1. NbTi2C2Si (space group P-6m2): PET-OMat-S (machine-learned potential) C44 148.3 GPa, polycrystalline Poisson's ratio ν (Hill average) 0.233, polycrystalline longitudinal sound velocity 8.270 km s⁻¹, S-wave velocity of the polycrystalline material 4.877 km s⁻¹, Debye temperature derived from elastic moduli 694.0 K
2. Mg4TeSSe2 (space group Pm): r2SCAN+rVV10 computed E_gap 2.5 eV
3. AuIn4 (space group Ccce): MACE-MPA-0 (machine-learned potential) average volume per atom 26 A^3/atom
4. Cd4S3Se (space group P3m1), -1.5% biaxial strain in the (0001) plane: PBE+D3(BJ) average volume per atom 25 A^3/atom
5. NbSeTe (space group P6_3mc): vdW-DF-cx average volume per atom 25 A^3/atom
6. TiWS3Te (space group P3m1): DFT (r2SCAN) (remark: doubtful: it includes the strain energy of another functional's geometry) formation enthalpy -0.9 eV per atom
7. barium zinc oxysulfide (BaZnOS) (space group Cmcm): PBE0@PBE computed Eg^dir 4.495 eV
8. WSSe (space group P-6m2), +1.6% biaxial strain in the (0001) plane: r2SCAN+D3(BJ) (remark: doubtful: the gap is so narrow that the bands may be crossed or inverted) computed E_gap 0.0 eV [experiment: WSSe (P3m1): optical gap = 1.84 eV (film, 1 layer, photoluminescence band centre)]
9. Ti2GeO6 (space group C2): rigid-ion Morse (force field) (remark: doubtful) arithmetic mean of the Voigt and Reuss shear moduli 18.65 GPa, isotropic Young's modulus in the Voigt–Reuss–Hill (VRH) scheme 52.50 GPa, polycrystalline Poisson's ratio ν (Hill average) 0.408, polycrystalline longitudinal sound velocity 6.731 km s⁻¹, S-wave velocity of the polycrystalline material 2.658 km s⁻¹, Debye temperature derived from elastic moduli 339.2 K
10. magnesium silicon nitride (MgSiN2) (space group P3m1), on the lattice of MgGeN2: hybrid DFT (HSE06) computed Eg^dir 2.265 eV [experiment: MgSiN2 (Pna21): smallest direct gap = 6.35 eV (film, optical transmittance)]
11. yttrium monoaluminate (YAlO3) (space group R-3), at 2 GPa: revPBE average volume per atom 12 A^3/atom [experiment: YAlO3 (P63/mmc) at ambient pressure: volume = 12.34 Å³/atom (diffraction)]
12. ordered Ge0.5Sn0.5Se2, ultrathin sheet: PW91 valence band maximum below the vacuum level 5.8 eV
13. Er3Co2Si3 (space group Cmcm): DFT-PBE unit cell dimension a 4.078 Å, lattice parameter b 10.30 Å, cell length c 13.49 Å
14. InGaAlSb3 (space group P3m1), +2% uniaxial strain along [1-100]: DFT-PBEsol ΔE vs. the undeformed cell 2.149 meV per atom, axial stress under uniaxial loading (tensile positive) 1.281 GPa
15. InGaTeSe (space group Ima2), +1% uniaxial strain along [100]: DFT (r2SCAN) average volume per atom 29 A^3/atom
16. Ti2SnSiO8 (space group Pmmm), at 8 GPa: DFT (r2SCAN) largest O–ligand distance in the first coordination shell 2.047 Å, volume change -3.083 %
17. Ni3Fe (space group R-3m), +2% biaxial strain in the (0001) plane, other dimensions held: DFT-PBEsol average nearest-neighbor distance ⟨dNN⟩ 2.481 Å, shortest Fe–X distance (X in the first shell) 2.480 Å, largest Fe–ligand distance in the first coordination shell 2.510 Å
18. ordered In0.6Al0.4As (space group Imm2): DFT (r2SCAN) mh* (harmonic average over directions) 0.150 m_0
19. SnSi2O6 (space group C222): DFT (r2SCAN) average volume per atom 16 A^3/atom
20. CoNi2Cu (space group Cmmm): DFT-PBEsol magnetization M 0.6 μB/atom
21. ordered Hf0.5Ti0.5Si2 (space group Amm2): DFT (r2SCAN) density of states within about 0.2 eV of the Fermi energy 0.206 states/eV per atom
22. Sr2TiZrO6 (space group P4/mmm): DFT-PBEsol average volume per atom 13 A^3/atom
23. HfWN2 (space group P-6m2): SevenNet-0 (machine-learned potential) softest optical mode frequency at q = 0 (negative if unstable) 56.18 cm^-1
24. zinc-blende mercury(II) telluride, +3% shear strain between [110] and [001]: DFT-PBEsol ΔE vs. the undeformed cell 1.903 meV per atom, shear stress τ 0.608 GPa
25. Al4Se3S (space group P3m1): PBE+rVV10L electron effective mass 0.48 m_0
26. VReO4 (space group Cmcm): DFT (r2SCAN) magnetization M 0.0 μB/atom
27. Ti3Hf2C2N3 (space group Imm2): DFT (r2SCAN) unit cell dimension a 3.120 Å, lattice parameter b 4.415 Å, cell length c 15.55 Å, ρ 8.786 g/cm^3, average nearest-neighbor distance ⟨dNN⟩ 2.168 Å, shortest Hf–X distance (X in the first shell) 2.208 Å
28. Cs4HfZrI12 (space group R-3m), -2% biaxial strain in the (10-10) plane: PET-OMat-S (machine-learned potential) average volume per atom 47 A^3/atom
29. AlBSb2 (space group C2/m): DFT (LDA) (remark: doubtful: it includes the strain energy of another functional's geometry) formation enthalpy 0.3 eV per atom
30. SnGeSi2O8 (space group C2), -0.8% uniaxial strain along [100]: rigid-ion Morse (force field) axial stress under uniaxial loading (tensile positive) -0.186 GPa
31. Zr2SnPtS8 (space group C2/m), +2.4% biaxial strain in the (100) plane: DFT-PBE ΔE vs. the undeformed cell 5.759 meV per atom, half-trace of the in-plane stress tensor (compression negative) 1.606 GPa
32. Y2ZrO5 (space group C2/c), +0.75% biaxial strain in the (001) plane: MACE-MPA-0+D3(BJ) (machine-learned potential) average volume per atom 15 A^3/atom